Computed values

When Al2TaTi [Amm2] is calculated with PET-MAD-S 1.6 (machine-learned potential), the lowest optical phonon frequency at Γ (imaginary shown as negative) is 60.68 cm⁻¹.
We ran PBE+U on Rh5Gd2C4 [Fmmm] and found that its maximum spin magnetic moment on a single atom is 7.000 Bohr magnetons.
We ran DFT-PBE on GaNiPdCu [F-43m] and found that its average volume per atom is 13.1 Å³/atom.
We ran DFT-PBEsol on germanium(II) sulfide (GeS) [R3m] (-1.5% biaxial strain in the (0001) plane) and found that its average volume per atom is 18.9 Å³/atom. Experiment gives unstrained GeS (Pnma) a volume of 20.48 Å³/atom (diffraction).
We ran DFT-r2SCAN on a two-dimensional crystal of silver difluoride (AgF2) and found that its E_vac − EF is 7.24 eV.
We ran DFT-r2SCAN on Cu2MgSiO4 [P-3m1] (remark: doubtful) and found that its electronic DOS in a window of about ±0.2 eV centered on the Fermi energy is 0.336 states/eV per atom.
When rock-salt InN [Fm-3m] is calculated with WC, the B0 is 172 GPa. Experimentally, it has a bulk modulus of 163 GPa (rock-salt, high-pressure phase, zero-pressure value, energy-dispersive XRD).
When Hf5C2N3 [C2/m] is calculated with MACE-MPA-0 (machine-learned potential) (remark: without LO-TO splitting), the ω_max(Γ) is 557 cm⁻¹.
We ran PET-MAD-S 1.6 (machine-learned potential) on MgBeZn2S4 [R3m] (-1.2% uniaxial strain along [1-100]) and found that its average volume per atom is 18.9 Å³/atom.
When CoHg2MgO4 [Cm] (on the lattice of MgCd2CoO4) is calculated with HSEsol, the net magnetization is 0.00 μ_B/atom.
When a sheet of VReS4 (+1% biaxial strain in its plane) is calculated with BLYP, the me* is 0.54 m₀.
When ZnHF [F-43m] is calculated with DFT-PBE (remark: doubtful), the lowest optical phonon frequency at Γ (imaginary shown as negative) is 119.2 cm⁻¹.
When FeBaO3 [Pm-3m] (spins alternating (001) planes) is calculated with DFT-HSE06, the theoretical band-gap energy is 0.00 eV.
We ran DFT-PBEsol on PdPtNb2Si2 [Pmn2_1] (+3% biaxial strain in the (001) plane, other dimensions held) and found that its electronic DOS in a window of about ±0.4 eV centered on the Fermi energy is 0.587 states/eV per atom, its E_strain is 37.83 meV atom⁻¹ and its half-trace of the in-plane stress tensor (compression negative) is 12.85 GPa.
When SnCsClI2 [Pmmm] is calculated with LAK, the me* is 0.82 m₀.
We ran DFT-PBEsol on ordered CdSe0.625Te0.375 [P3m1] (-3% biaxial strain in the (0001) plane) and found that its lattice parameter a is 4.282 angstrom, its unit-cell edge length c is 29.64 angstrom, its ρ_calc is 5.918 g cm⁻³, its mean nearest-neighbour (NN) spacing is 2.656 angstrom, its minimum first-shell distance around Te is 2.745 angstrom and its d_max from Te to its first coordination shell is 2.804 angstrom.
When ordered In0.25Ga0.5Al0.25Sb [Pmm2] (at 4 GPa) is calculated with DFT-r2SCAN, the average volume per atom is 28.5 Å³/atom.
When wurtzite aluminium antimonide (+1.2% biaxial strain in the (11-20) plane) is calculated with DFT-PBEsol, the E_strain is 2.809 meV atom⁻¹ and the half-trace of the in-plane stress tensor (compression negative) is 1.266 GPa.
We ran DFT-r2SCAN on Na6SbBi [P-6m2] and found that its ΔEf is -0.54 eV per atom.
When CrMn2O4 [Cc] is calculated with DFT-r2SCAN, the net magnetization is 0.00 μ_B/atom. In experiments on CrMn2O4 (spinel), the saturation moment per atom is 0.154 μB.
When NbHfO4 [P2_1] is calculated with DFT (LDA) (remark: doubtful), the electronic DOS in a window of about ±0.4 eV centered on the Fermi energy is 0.393 states/eV per atom.
When a sheet of PbGeS2Se2 (on the lattice of SnGeS2Se2) is calculated with PBE+D3(BJ), the electronic DOS in a window of about ±0.2 eV centered on the Fermi energy is 0.296 states/eV per atom.
When K4SbNiO5 [Cm] is calculated with PBE+U, the maximum spin magnetic moment on a single atom is 1.890 Bohr magnetons.
When ordered Ge1.5Sn1.5N4 [P-6] is calculated with DFT-PBEsol (remark: doubtful), the hole effective mass (harmonic mean over directions) is 2.510 m₀.
When CrVO3 [R3] (on the lattice of TiVO3) is calculated with DFT-PBE, the mean nearest-neighbour (NN) spacing is 1.994 angstrom and the ⟨d⟩ from the Cr site to its 6 NNs is 2.038 angstrom.
We ran DFT-PBEsol on ordered Sc0.5In0.5N [C2/m] (+1% biaxial strain in the (001) plane) and found that its d_max from Sc to its first coordination shell is 2.299 angstrom and its εzz (z normal to the (001) plane) is -0.766 %.
We ran DFT-PBE on ordered GaTe0.5Se0.5 [R-3m] (-1% biaxial strain in the (11-20) plane) (remark: doubtful: the k-mesh, or the interpolation on it, may be too coarse) and found that its electronic DOS in a window of about ±0.2 eV centered on the Fermi energy is 0.392 states/eV per atom.
We ran WC on Cu2SrB2O6 [I4/mcm] (remark: not the ground state) and found that its net magnetization is 0.00 μ_B/atom.
When PtRhCo2 [P3m1] (on the lattice of Ru2RhPt) is calculated with optB88-vdW, the electronic DOS in a window of about ±0.2 eV centered on the Fermi energy is 1.238 states/eV per atom, the degree of spin polarisation around EF is -36.12 % and the maximum spin magnetic moment on a single atom is 1.948 Bohr magnetons.
We ran GFN1-xTB (tight binding) on BN [P-6m2] (+3% biaxial strain in the (0001) plane) (remark: without LO-TO splitting) and found that its ω_max(Γ) is 1086 cm⁻¹. In the lab, unstrained BN (hexagonal, P63/mmc) shows a highest zone-centre phonon of 1370 cm⁻¹ (Lorentz oscillator parameters from literature infrared data).
We ran DFT-PBE on ordered V3Sn0.5Ge0.5 [Pm-3] and found that its lattice parameter a is 4.867 angstrom, its ρ_calc is 7.158 g cm⁻³, its mean nearest-neighbour (NN) spacing is 2.412 angstrom, its minimum first-shell distance around V is 2.308 angstrom and its d_max from V to its first coordination shell is 2.982 angstrom.
When HgPbTe2 [P3m1] is calculated with DFT (LDA) (remark: doubtful: the gap is so narrow that the bands may be inverted), the me* is 0.26 m₀.